Compound; Space group; Method; Formation energy from the elements [eV per atom]; expt.
Ir2ZnAl intermetallic; #225; DFT-r2SCAN; -0.7; -
ThIr3B2 (thorium iridium boride); #191; DFT-r2SCAN; -0.7; -
Ba2Pb(PO4)2; #166; DFT-r2SCAN; -2.8; -
Pd3In; Pmma; DFT (LDA); -0.5; Pd3In (I4/mmm): formation enthalpy = -212.6 kJ/mol (powder, 320 K, liquid-tin solution calorimetry)
RbRh2Bi2 intermetallic; #139; r2SCAN+rVV10; -0.3; -
CsGa2H7; R-3; r2SCAN+rVV10; -0.1; -
SrYS2 (strontium yttrium sulfide); #227; DFT-r2SCAN; -2.3; -
Tb2(AsO4)(PO4); #7; DFT-r2SCAN; -2.9; -
ordered Cs0.75Rb0.25Ag; #229; r2SCAN+rVV10; 0.2; -
CdCN2; #119; DFT-r2SCAN; 0.0; -
YThScGa6 intermetallic; #187; DFT-r2SCAN; -0.7; -
LiPO3; #40; r2SCAN+rVV10; -2.5; LiPO3 (monoclinic, P2/c): formation enthalpy = -1254.8 kJ/mol (298 K)